Calculated properties

ReSSe, sheet
functional: WC
density of states within about 0.2 eV of the Fermi level: 0.591 states/eV per atom
mean in-plane Young's modulus of the sheet: 113.8 N/m

hexagonal WRuAs₂Cl₂ (P6̄m2)
functional: DFT-r2SCAN
density of states within about 0.2 eV of the Fermi level: 0.427 states/eV per atom

hcp Cu, (0001) plane strained biaxially by +1.6%, remaining dimensions unchanged
functional: r²SCAN+rVV10
density of states within about 0.2 eV of the Fermi level: 0.308 states/eV per atom
mean Fermi velocity: 10.43 10⁵ m/s
energy relative to the unstrained cell: 6.048 meV/atom
mean in-plane stress, positive in tension: 5.797 GPa

rhombohedral Pt₃NiAl₄ (R3)
functional: rev-vdW-DF2
density of states within about 0.2 eV of the Fermi level: 0.187 states/eV per atom

monoclinic ordered Si₀.₅Ge₀.₁₂₅Sn₀.₃₇₅ (Cm), under biaxial strain of -4.5% in the (001) plane
functional: DFT-PBE
density of states within about 0.2 eV of the Fermi level: 0.188 states/eV per atom

α-Sc, at 1.5 GPa
functional: PW91
density of states within about 0.2 eV of the Fermi level: 1.872 states/eV per atom
mean Fermi velocity: 2.516 10⁵ m/s

cubic AuBr (Fm3̄m)
functional: revPBE+D3(BJ)
density of states within about 0.2 eV of the Fermi level: 0.404 states/eV per atom
mean Fermi velocity: 4.694 10⁵ m/s

tetragonal VMoO₅ (I4mm)
functional: MS2
density of states within about 0.2 eV of the Fermi level: 0.300 states/eV per atom

monoclinic Al₃NPSb (Cm), under uniaxial strain of +0.5% in the [100] direction
functional: DFT-r2SCAN
density of states within about 0.2 eV of the Fermi level: 0.134 states/eV per atom
energy relative to the unstrained cell: 0.245 meV/atom
uniaxial stress, positive in tension: 0.810 GPa

trigonal TiS₂ (P3̄m1)
functional: DFT-PBEsol
density of states within about 0.2 eV of the Fermi level: 0.195 states/eV per atom
mean Fermi velocity: 3.495 10⁵ m/s

In₂Te₃, isolated sheet, in-plane εxx = εyy = +2.25%
functional: WC
remark: doubtful
density of states within about 0.2 eV of the Fermi level: 0.422 states/eV per atom

Bi2Pd (I4/mmm), -3.6% uniaxial strain along [110]
functional: LDA (VWN)
density of states within about 0.2 eV of the Fermi level: 0.405 states/eV per atom
mean Fermi velocity: 8.897 10⁵ m/s

tetragonal PtCdSeTe (P4/mmm)
functional: DFT-r2SCAN
density of states within about 0.2 eV of the Fermi level: 0.321 states/eV per atom

tetragonal ordered PtGe₀.₅Si₀.₅ (P4/mmm), at 8 GPa
functional: DFT-r2SCAN
density of states within about 0.2 eV of the Fermi level: 0.441 states/eV per atom
mean Fermi velocity: 7.333 10⁵ m/s

tetragonal NdAu₂Si₂ (I4/mmm)
functional: DFT-PBEsol
remark: not the ground state
density of states within about 0.2 eV of the Fermi level: 1.198 states/eV per atom
spin polarisation near the Fermi level: 76.35 %
largest spin moment on one atom: 3.065 μB

cubic KMg₂Ga (F4̄3m)
functional: DFT-PBE
density of states within about 0.2 eV of the Fermi level: 0.554 states/eV per atom
mean Fermi velocity: 6.069 10⁵ m/s

Ni
functional: DFT-r2SCAN
density of states within about 0.2 eV of the Fermi level: 1.212 states/eV per atom
mean Fermi velocity: 3.591 10⁵ m/s
spin polarisation near the Fermi level: -77.03 %
largest spin moment on one atom: 0.846 μB
expt.: ordered moment 0.62 μB (for Ni, neutron scattering)

monoclinic TiTaMo₄ (P2/m), (001) plane strained biaxially by +1.5%, remaining dimensions unchanged
functional: revPBE
density of states within about 0.2 eV of the Fermi level: 0.826 states/eV per atom

orthorhombic PtNiSi₂ (Pmc2₁), uniaxial ε_[010] = +3.6%, ε⊥ = 0
functional: SCAN
density of states within about 0.2 eV of the Fermi level: 0.281 states/eV per atom

RuFeAl2 (P4/mmm), at 6 GPa
functional: DFT-PBEsol
density of states within about 0.2 eV of the Fermi level: 0.914 states/eV per atom
mean Fermi velocity: 3.592 10⁵ m/s
spin polarisation near the Fermi level: -43.26 %
largest spin moment on one atom: 0.782 μB

rhombohedral ScGe₃B₃ (R3m)
functional: DFT (LDA)
density of states within about 0.2 eV of the Fermi level: 0.489 states/eV per atom

beta-CoAl
functional: DFT-r2SCAN
density of states within about 0.2 eV of the Fermi level: 0.354 states/eV per atom
mean Fermi velocity: 3.015 10⁵ m/s

tetragonal PdAuPb₄ (I422)
functional: DFT-PBEsol
density of states within about 0.2 eV of the Fermi level: 0.442 states/eV per atom

tetragonal BaSrNb₂O₆ (P4/mmm)
functional: WC
density of states within about 0.2 eV of the Fermi level: 0.258 states/eV per atom

monoclinic ordered Al₂Se₁.₅Te₁.₅ (P2/m)
functional: DFT (LDA)
density of states within about 0.2 eV of the Fermi level: 0.183 states/eV per atom

half-Heusler NbCoSb (F4̄3m), (001) plane strained biaxially by +2.4%, remaining dimensions unchanged
functional: DFT-PBEsol
remark: doubtful: the average over energy may be far from the value at the Fermi level itself, and can even change the other way
density of states within about 0.2 eV of the Fermi level: 1.639 states/eV per atom

orthorhombic TaRe (Cmmm), under uniaxial strain of +1% in the [010] direction
functional: DFT-r2SCAN
density of states within about 0.2 eV of the Fermi level: 0.460 states/eV per atom
mean Fermi velocity: 7.347 10⁵ m/s

monoclinic CdAsTe₃ (C2/m), (001) plane strained biaxially by -3%, remaining dimensions unchanged
functional: PBE+D3(BJ)
density of states within about 0.2 eV of the Fermi level: 0.283 states/eV per atom
mean in-plane stress, positive in tension: -2.194 GPa

Ba3Hf3Al2 (P-4m2)
functional: SCAN
density of states within about 0.2 eV of the Fermi level: 1.118 states/eV per atom

cubic TaRuZn₂ (Fm3̄m)
functional: DFT-PBEsol
density of states within about 0.2 eV of the Fermi level: 0.408 states/eV per atom
mean Fermi velocity: 5.150 10⁵ m/s

hexagonal ScVSe₂Te₂ (P6̄m2)
functional: DFT (LDA)
density of states within about 0.2 eV of the Fermi level: 0.675 states/eV per atom
spin polarisation near the Fermi level: -3.24 %
largest spin moment on one atom: 1.297 μB

hexagonal NiPt (P6̄m2)
functional: DFT-r2SCAN
density of states within about 0.2 eV of the Fermi level: 1.194 states/eV per atom
mean Fermi velocity: 3.062 10⁵ m/s
spin polarisation near the Fermi level: -70.28 %
largest spin moment on one atom: 0.889 μB
expt.: Ni0.5Pt0.5 (alloy, Fm-3m): ordered moment 0.28 μB (for Ni, magnetic diffuse neutron scattering)